First-principles data

| Compound | Symmetry | expt. | Functional | Remark | Net moment [μB/atom] |
|---|---|---|---|---|---|
| Ba4 Bi4 Cu1 In1 | Cm, No. 8 | - | r²SCAN | - | 0.00 |
| Co1 N2 Sr2 | I4/mmm, No. 139 | - | r²SCAN | - | 0.00 |
| Al1 H6 K1 Li1 Rb1 | R-3m, No. 166 | - | r²SCAN | - | 0.00 |
| Ta2MoN | Pmn21 | - | r²SCAN | - | 0.00 |
| Co4 Ni7 Zn1 | P4/mmm, No. 123 | - | r²SCAN | - | 0.99 |
| Hf1 Se3 Sn1 | Pnma, No. 62 | - | r²SCAN | - | 0.00 |
| Al1 Se3 Ti1 | P21/m, No. 11 | - | r²SCAN+U+rVV10 | the magnetic order is undecided | 0.20 |
| Th2BeSi | R3m | - | r²SCAN | the magnetic order is undecided | 0.03 |
| Al1 Ni6 Zn5 | P2/m, No. 10 | - | r²SCAN | - | 0.00 |
| Ca3P2 | P-3m1 | - | r²SCAN | - | 0.00 |
| Co2PtGe | I-4m2 | - | r²SCAN | - | 0.68 |
| Ga1 La2 O6 Y1 | R-3, No. 148 | - | r²SCAN | - | 0.00 |
| Bi1 Ge4 Te5 | Immm, No. 71 | - | r²SCAN+rVV10 | - | 0.00 |
| B1 N2 Ta5 | R-3m, No. 166 | - | r²SCAN | - | 0.00 |
| La2BiS5 | P21/c | - | r²SCAN+rVV10 | - | 0.00 |
| YNb3C3 | P-3m1 | - | r²SCAN | - | 0.00 |
| In1 Nb1 Sn1 | P-1, No. 2 | - | r²SCAN | - | 0.00 |
| ordered Sc0.4Ga0.6N | P2/m, No. 10 | - | r²SCAN | - | 0.00 |
| Bi3 Cr2 | Pm, No. 6 | - | r²SCAN+rVV10 | - | 0.00 |
| Ni2MoO5 | P-1 | - | r²SCAN+U | the magnetic order is undecided | 0.25 |
| Fe1 Nb5 O14 | P1, No. 1 | - | r²SCAN | the magnetic order is undecided | 0.08 |
| Cd1 F4 Na4 O1 | P4/mmm, No. 123 | - | r²SCAN | - | 0.00 |
| Hf3 P2 S3 | C2/m, No. 12 | - | r²SCAN+rVV10 | the magnetic order is undecided | 0.09 |
| Rb2N2Cl | Pmmm | - | r²SCAN | - | 0.00 |
| C1 K1 N1 | P4mm, No. 99 | - | r²SCAN | - | 0.00 |
| Mo1 N4 Y2 | Imma, No. 74 | - | r²SCAN | - | 0.00 |
| Nb5Co3 | Im-3m | - | r²SCAN | - | 0.57 |
| As1 Cs4 F15 Mn3 | P4/nmm, No. 129 | - | r²SCAN+U | - | 0.00 |
| Ba2YGaTe5 | Cmc21 | - | r²SCAN | - | 0.00 |
| 6H-BaRuO3 | - | BaRuO3 (3C cubic perovskite, Pm-3m): saturation moment per atom 0.16 μB | r²SCAN | - | 0.40 |
| Re1 Si1 W1 | Pnma, No. 62 | - | r²SCAN | - | 0.00 |
| Ca1 Ru2 Se5 | P21/m, No. 11 | - | r²SCAN | - | 0.00 |